Computed values

Compound; Space group; Method; Remark; Result; expt.
RuB2-type osmium diboride; -; r²SCAN+D3; -; "elastic constant C33 812 GPa; elastic constant C44 202 GPa; elastic constant C66 212 GPa"; -
CdCl2; R-3m; B3LYP; it relaxed far from the starting structure; highest Γ-point phonon frequency including LO-TO splitting 222 cm^-1; -
TlAsSe2; P21/c, #14; r²SCANh; -; E_form -0.30 eV/atom; -
barium sulfate; Pnma, #62; r²SCAN+rVV10; -; E_form -2.52 eV/atom; formation enthalpy -1473 kJ/mol, or -2.544 eV/atom (barite, 298 K)
NaSc(SeO3)2; Pnma; r²SCAN; -; "length of lattice vector a 12.793 Å; lattice constant b 5.497 Å; unit cell dimension c 8.149 Å"; a = 12.807, b = 5.465, c = 8.141 Å (298 K, diffraction, on the paper's own axes)
almandine (Al2Fe3Si3O12); -; r²SCAN+rVV10; -; crystal cohesive energy 6.16 eV/atom; -
orthorhombic cobalt monophosphide; -; r²SCAN+rVV10; -; "length of lattice vector a 4.993 Å; lattice constant b 3.251 Å; unit cell dimension c 5.530 Å"; a = 5.076, b = 3.281, c = 5.599 Å (diffraction, on the paper's own axes)
gray arsenic; -; HSEsol; it relaxed far from the starting structure; bulk modulus K 21 GPa; bulk modulus 59 GPa